When monoclinic ordered LiTlS0.5Te1.5 [C2, monoclinic] (biaxially strained by +1% in the (001) plane) is calculated with evGW@r2SCAN, the computed direct gap Eg,dir is 1.642 eV.
We ran PBEsol on K3F2Br [Immm] (+1.5% uniaxial strain along [100]) and found that its average volume per atom is 25.0 A^3/atom.
When rhombohedral ordered Mg0.2Zn0.8Se0.6Te0.4 [R3m, rhombohedral] ((0001) plane strained biaxially by +2%, remaining dimensions unchanged) is calculated with RS-DDH+SOC, the computed energy gap is 1.27 eV.
We ran BLYP on tetragonal Pd2Au [I4/mmm, tetragonal] and found that its average volume per atom is 17.4 A^3/atom.
When rhombohedral GeSb3 [R-3m, rhombohedral] is calculated with HSEsol, the computed energy gap is 0.00 eV.
Experimentally, unstrained TaCo2Ga (Fm-3m) has a volume of 12.99 Å³/atom (diffraction). We ran PBEsol on Heusler TaCo2Ga (biaxially strained by -1.2% in the (001) plane) and found that its average volume per atom is 12.6 A^3/atom.
When tetragonal Hf4Nb3 [I4/mmm, tetragonal] is calculated with HSE06, the formation energy from the elements is 0.19 eV atom⁻¹.
We ran r2SCAN on orthorhombic ordered AlP0.6Sb0.4 [Imm2, orthorhombic] (remark: without LO-TO splitting) and found that its ω_max(Γ) is 435 cm⁻¹.